Computed values

Within r2SCAN, monoclinic Mo6V4TiZr (space group C2/m, monoclinic) is found to have a volume of 15.2 Å³/atom.

monoclinic Pb3SSe2 (space group C2/m, monoclinic) was studied in PBEsol, where its lattice constant a equals 7.397 Å, its lattice constant b equals 12.81 Å, its lattice constant c equals 4.266 Å, its density equals 8.162 g/cm³, its mean distance to the nearest neighbour equals 2.992 Å and its mean distance from Pb to its 6 nearest neighbours equals 3.020 Å.

Within LDA, monoclinic Cd4SSe3 (space group Pm, monoclinic) (-1.6% biaxial strain in the (001) plane) is found to have a calculated band gap of 0.53 eV.

When CuGaS2 (I-42d) is measured, the volume is 18.72 Å³/atom (diffraction). chalcopyrite copper gallium disulfide was studied in MACE-MPA-0 (machine-learned potential), where its volume equals 19.2 Å³/atom.

Within r2SCAN, monoclinic La4Ba2S5O3 (space group Cm, monoclinic) (remark: doubtful: the cell and its end members may not have kept one structure) is found to have an energy of mixing from BaLa2O4 and BaLa2S4 in the Fd-3m structure of 25.80 meV/atom.

Within HSE06, orthorhombic Mo5Ta (space group Cmmm, orthorhombic) (+1% biaxial strain in the (001) plane) is found to have a lowest optical phonon at the zone centre (negative if imaginary) of 160.3 cm⁻¹.

NbNi4 (space group I4/m) was studied in r2SCAN, where its resistivity from phonons at 300 K (in the basal plane) equals 45.22 μΩ cm, its resistivity from phonons at 300 K (along c) equals 47.06 μΩ cm, its electron-phonon coupling constant λ equals 0.398 and its electrons' mean free path at 300 K equals 3.367 nm.

Within PBEsol, orthorhombic Fe2MnGd2 (space group Immm, orthorhombic) is found to have a net magnetic moment of 2.60 μB/atom.

Within SevenNet-l3i5 (machine-learned potential), rhombohedral GaCo3Mg2 (space group R-3m, rhombohedral) (+2% biaxial strain in the (0001) plane, other dimensions held) is found to have an energy relative to the unstrained cell of 7.957 meV/atom and a mean in-plane stress, positive in tension of 4.348 GPa.

Within PET-OMat-S (machine-learned potential), triclinic SnGaPt10 (space group P-1, triclinic) is found to have a formation energy of -0.24 eV/atom.

monoclinic ScNa2SbS4 (space group P2/m, monoclinic) was studied in MACE-MPA-0 (machine-learned potential), where its formation energy equals -1.20 eV/atom.

Within HSE06, Na2MnSnBr6 (space group R3) (remark: without LO-TO splitting) is found to have a highest zone-center phonon frequency of 162 cm-1.

Within HSE06, perovskite AlTi3C (+1.2% biaxial strain in the (001) plane) (remark: without LO-TO splitting) is found to have a highest zone-center phonon frequency of 730 cm-1.

Within r2SCAN, KLiRbIrH6 (space group F-43m) (remark: without LO-TO splitting) is found to have a highest zone-center phonon frequency of 2229 cm-1.

tetragonal LaGe2NbO8 (space group I-4, tetragonal) was studied in PBEsol, where its bulk modulus equals 186 GPa.

Y2Ag2Se3S (space group Cm) (at 8 GPa) was studied in r2SCAN (remark: without LO-TO splitting), where its highest zone-center phonon frequency equals 310 cm-1.